Computed values

Calculations on wurtzite OZn (-0.8% uniaxial strain parallel to [1-100]) with PBE yield an average Poisson strain of 0.279 %.

Calculations on GeN2OSi (Cm) ((001)-plane biaxial strain: -1.5%) with BLYP yield a theoretical band gap of 3.50 eV.

When W (bcc, Im-3m) is measured, the density is 19.3 g/cm³ (wire). When W (cubic close packed, Fm-3m) is measured, a = 4.17 Å (film, evaporated on to cold surface). With r2SCAN, we obtain for W (Fm-3m) a unit-cell parameter a of 4.021 Å, a mass density of 18.78 g cm⁻³, a mean NN distance of 2.843 Å and a minimum W–neighbor distance d_min of 2.843 Å.

With PBE, we obtain for InN5Sc4 (R-3m) ((0001)-plane biaxial strain: +1.6%) an ε⊥ (normal to the (0001) plane) of -0.735 %.

With AM05, we obtain for GaO3Y (R32) an average electron effective mass of 0.37 mₑ.

With PBEsol, we obtain for Al2La (Fd-3m) (at the lattice parameters of ScAl2) a mean NN distance of 2.814 Å and an average La-site bond length (16 nearest neighbors) of 3.155 Å.

Calculations on BiS3 (R3m) with PBEsol yield a volume per atom of 24.5 Å³/atom.

Calculations on Co2NiRuSi8 (Cm) (+2% uniaxial strain parallel to [001]) with PET-OMat-S (machine-learned potential) yield a volume per atom of 13.5 Å³/atom.

Experimentally, SZn (sphalerite, F-43m) has a formation enthalpy of -202.9 kJ/mol, or -1.051 eV/atom (298 K). Calculations on SZn (P63/mmc) with WC yield a ΔEf of -0.55 eV/atom.

Calculations on InCrO3 (Pna21) (+1.6% biaxial strain in the (100) plane) with PBE (remark: doubtful: the result may have an error that comes from the set-up or the analysis) yield an average electron effective mass of 0.35 mₑ.

Calculations on As3In4Sb (P3m1) ((0001)-plane biaxial strain: +0.8%) with PBEsol yield an energy difference ΔE with respect to the unstrained lattice of 1.144 meV per atom and an avg. in-plane stress (+ = tension) of 0.781 GPa.

Calculations on In2SbBi (P21/m) (+2.4% biaxial strain in the (001) plane) with PW91 yield a theoretical band gap of 0.00 eV.

With rev-vdW-DF2, we obtain for CrAlO2Cl2 (Pmm2) (+3% uniaxial strain along [010]) a unit-cell parameter a of 3.140 Å, a b-axis lattice constant of 3.884 Å, a lattice parameter c of 7.686 Å, a mass density of 3.222 g cm⁻³, a mean NN distance of 2.083 Å and a shortest Cl–neighbor distance in the first coordination shell of 2.311 Å.

Calculations on PbCdTe2O6 (Pm) with PBE (remark: doubtful: it includes the strain energy of another functional's geometry) yield a ΔEf of -1.01 eV/atom.

With PBE, we obtain for O6Sn2TiZr (I4mm) (remark: doubtful: it includes the strain energy of another functional's geometry) a ΔEf of -2.30 eV/atom.

Calculations on Al2NbNi (I-4m2) ((001)-plane biaxial strain: +1.5%) with MACE-MPA-0 (machine-learned potential) yield a lowest ω_opt(Γ) (< 0 if imaginary) of 123.9 cm^-1.

Calculations on a two-dimensional crystal of HfSSe (both in-plane lattice constants changed by +1.6%) with PBE (remark: without LO-TO splitting) yield a maximum zone-center phonon frequency (no LO-TO splitting) of 295 cm^-1.

With GFN1-xTB (tight binding), we obtain for GeSn (P3m1) ((0001)-plane biaxial strain: -2%) an energy difference ΔE with respect to the unstrained lattice of 5.494 meV per atom and an avg. in-plane stress (+ = tension) of -1.528 GPa.

With LDA, we obtain for CdMnPI (Cm) (-2% biaxial strain in the (001) plane) a volume per atom of 22.8 Å³/atom.

As measured, AlNi (Pm-3m) has a volume of 11.96 Å³/atom (diffraction). With rSCAN, we obtain for B2 AlNi (Pm-3m) a volume per atom of 11.7 Å³/atom.

Calculations on CsF4NaNi (I4mm) with PBEsol (remark: doubtful) yield a theoretical band gap of 0.54 eV.

With MACE-MPA-0+D3(BJ) (machine-learned potential), we obtain for Ge3N8SiSn2 (C2) ((001)-plane biaxial strain: +1.2%) an energy difference ΔE with respect to the unstrained lattice of 3.563 meV per atom and an avg. in-plane stress (+ = tension) of 3.779 GPa.

With LDA, we obtain for C2HfN2Zr3 (Cm) a unit-cell parameter a of 10.72 Å, a b-axis lattice constant of 3.233 Å, a lattice parameter c of 5.595 Å, a mass density of 8.770 g cm⁻³, a mean NN distance of 2.271 Å and a conventional-cell β of 100.0 degrees.

Calculations on SrFe2PbO6 (P4/mmm) with r2SCAN (remark: doubtful: it includes the strain energy of another functional's geometry) yield a ΔEf of -1.84 eV/atom.

Calculations on hcp Cd (P63/mmc) (-2% biaxial strain in the (0001) plane) with PBE (remark: without LO-TO splitting) yield a maximum zone-center phonon frequency (no LO-TO splitting) of 93 cm^-1.

With PBEsol, we obtain for zincblende SeZn (F-43m) (+3% biaxial strain parallel to (001), zero out-of-plane strain) an energy difference ΔE with respect to the unstrained lattice of 14.74 meV per atom and an avg. in-plane stress (+ = tension) of 3.709 GPa.

As measured, unstrained PbS0.5Se0.5 (alloy, Fm-3m) has a band gap of 0.33 eV (300 K). Calculations on Pb2SSe (P4/mmm) (-2% uniaxial strain along [001]) with LAK yield a theoretical direct band gap of 1.038 eV.

With PBEsol, we obtain for Ge6SeTe5 (Cm) ((001)-plane biaxial strain: +2%) a volume per atom of 26.0 Å³/atom.

Calculations on Co3Ag3Al2 (Fmmm) with EAM (force field) yield a volume per atom of 14.8 Å³/atom.

With r2SCAN, we obtain for Ag2F6LiSc (Fm-3m) (under an applied pressure of 6 GPa) a theoretical band gap of 2.73 eV.

Experimentally, CuTi (P4/nmm) has a formation enthalpy of -22.25 kJ/mol (calorimetry). Calculations on CuTi (P4/mmm) with SevenNet-0 (machine-learned potential) yield a ΔEf of -0.09 eV/atom.

Calculations on ClHfN (R-3m) with r²SCAN+rVV10 yield a volume per atom of 16.8 Å³/atom.